Computed values

Formula, Symmetry, Case, experiment, Functional, Remark, Result
Cd5Se4Te, #82, "(1 0 0) surface plane, t_film = 14.6 Å", "CdSe0.8Te0.2 (alloy, P63mc): band gap = 1.56 eV (film, optical absorption)", HSE03, -, calculated direct band gap 1.393 eV
Sc4TiAl3, #123, -, -, r2SCAN, -, density of states within about 0.4 eV of the Fermi energy 0.523 states/eV per atom; spin polarisation in the vicinity of the Fermi level -0.97 %; highest spin moment of any atom 1.960 μ_B
Sc5CCl8, #12, "I_Cl (site 2 of 4), 1-in-16 replacement", -, mBEEF, doubtful: it includes the strain energy of another functional's geometry, energy of substitution 1.66 eV
Y2PtSi, #38, "neutral V_Si, simulation box of 24 atoms", -, r2SCAN, -, density of states within about 0.4 eV of the Fermi energy 0.508 states/eV per atom
NiCr2TiO6, #146, -, -, TM, -, highest spin moment of any atom 2.802 μ_B
Sc3S2, R-3m, -, -, MACE-MPA-0 (machine-learned potential), -, lowest zone-centre optic mode frequency (negative when imaginary) 121.9 cm⁻¹
MoNi2Si2, #127, "(1 0 0) surface plane, t_film = 13.4 Å", -, HISS, -, electron work function 5.35 eV
YCo2Ge2, P4/nmm, -, -, HSEsol, -, density of states within about 0.2 eV of the Fermi energy 0.547 states/eV per atom
YRhBC, #129, "neutral C_B, simulation box of 32 atoms", -, HSE06, -, density of states within about 0.4 eV of the Fermi energy 0.291 states/eV per atom
CuNb2O6, P-1, -, -, PBEsol+SOC, not the ground state, magnetization M 0.11 μ_B/atom
Hf4SnC2Bi, #187, "Ga_Sn, 1-in-4 replacement", -, r2SCAN, -, density of states within about 0.4 eV of the Fermi energy 0.367 states/eV per atom
Mg3Cd3Se2Te4, #156, "vanadium on the Cd site (site 1 of 3), 1-in-9 replacement", -, PBEsol, -, energy of substitution 1.44 eV
Sc3AsTe, #11, "(0 1 0) surface plane, t_film = 7.9 Å", -, r2SCAN, -, density of states within about 0.2 eV of the Fermi energy 0.862 states/eV per atom
V4MoPt5, P4/mmm, "Au substituting for Pt (site 2 of 3), 10% Au", -, r2SCAN+SOC, -, density of states within about 0.4 eV of the Fermi energy 0.759 states/eV per atom
Ir6Al2B, #225, "(1 1 1) surface plane, t_film = 4.5 Å", -, HSE06, -, electron work function 5.57 eV
SrCu2Al3, Cmcm, "neutral B interstitial, 24-atom cell, from the pure elements", -, MACE-MPA-0 (machine-learned potential), -, E_form 0.95 eV
Sn5STe4, #166, "(11-20) surface plane, t_film = 6.6 Å", -, PBEsol, -, conduction band minimum below the vacuum level 4.14 eV
TiMo3S6Te2, #1, "neutral V_Mo (site 3 of 3), simulation box of 24 atoms", -, HSE06+D3(BJ), "doubtful: the cell, or its vacuum, may be too small for this result", density of states within about 0.4 eV of the Fermi energy 0.347 states/eV per atom
MgSc4Al5, #123, "(1 1 0) surface plane, t_film = 4.5 Å", -, PET-OMat-S (machine-learned potential), -, surface energy per unit area 0.97 J/m2
BaIn4Ga3, #123, "Rb_Ba, 1-in-4 replacement", -, r2SCAN, -, density of states within about 0.4 eV of the Fermi energy 0.293 states/eV per atom
Ni4CuSe8, #216, "(0 0 1) surface plane, t_film = 14.8 Å", -, r2SCAN+rVV10, -, surface energy per unit area 0.50 J/m2
KNaRu2O6, C2/c, "Ba substituting for K, 1 in 4", -, PBEsol+DMFT, not the ground state, largest lasting magnetic moment of any d shell in the paramagnetic regime 0.751 μ_B; largest unscreened (instantaneous) d-shell local moment 1.577 μ_B
AgCuSnTe3, #11, "(0 1 0) surface plane, t_film = 4.3 Å", -, PET-OMat-S (machine-learned potential), -, surface energy per unit area 0.20 J/m2
NbTi2Sn2S10, #12, -, -, r2SCAN+D3(BJ), -, calculated band gap 0.00 eV
B20 RuGe, #198, "Zr_Ru, 1-in-16 replacement", -, SOGGA, "doubtful: the moment doesn't fit the electron count, so bands are partly filled on this k-mesh", net spin magnetisation per cell 1.162 μ_B; highest spin moment of any atom 0.145 μ_B
SrTeO4, #13, "(0 1 0) surface plane, t_film = 12.1 Å", -, PBEsol+D3, -, conduction band minimum below the vacuum level 3.45 eV
LiSrCrF6, P312, "neutral H interstitial, 27-atom cell, from the pure elements", -, LAK, doubtful: it includes the strain energy of another functional's geometry, E_form 2.35 eV
Cd2Zn2Se3Te, Cm, "Br substituting for Se (site 1 of 6), 1 in 12", -, r2SCAN+rVV10, -, energy of substitution 1.04 eV
Sc2Se3, #167, -, -, PBEsol, -, directionally averaged hole effective mass (harmonic mean) 0.267 m_0
RbCsAu4AsP, #22, -, -, rMGGAC, -, median optical transition energy 3.100 eV
NaBC, #194, "Sr_Na, doped with 7.14% strontium", -, r2SCAN, doubtful, net spin magnetisation per cell 0.176 μ_B; highest spin moment of any atom 0.018 μ_B
InNbO3, -, "neutral In vacancy in a sheet, 30-atom cell", -, PBEsol, doubtful, ionization potential (IP) 5.40 eV